Compound; Symmetry; Theory; Cell volume per atom [A^3/atom]; experiment
In8AsPSb6; No. 44; WC; 33; -
Ti2TaPd3Si3; No. 38; DFT-r2SCAN; 15; -
ThCoPb; No. 189; DFT-r2SCAN; 22; -
Bi2Sb2Se3Te3; C2/m; PBE+D3(BJ); 30; -
Na3Ba2SrP3; No. 38; MACE-MPA-0 (machine-learned potential); 28; -
InTe; No. 194; PBE+D3(BJ); 35; InTe (Fm-3m): volume 29.22 Å³/atom (diffraction)
sinoite (Si2N2O); -; PET-OMat-S (machine-learned potential); 12; volume 11.82 Å³/atom (diffraction)
B4 MgSe; -; DFT-PBEsol; 26; -
Zr2CS MAX phase; P63/mmc; PET-OMat-S (machine-learned potential); 16; volume 15.12 Å³/atom (diffraction)
YF3; No. 164; DFT-PBE; 15; YF3 (Pnma): volume 11.96 Å³/atom (diffraction)
Ge5C; No. 44; PET-OMat-S (machine-learned potential); 19; -
GeZrO4; Cmmm; MACE-MPA-0+D3(BJ) (machine-learned potential); 11; GeZrO4 (I41/a): volume 10.41 Å³/atom (diffraction)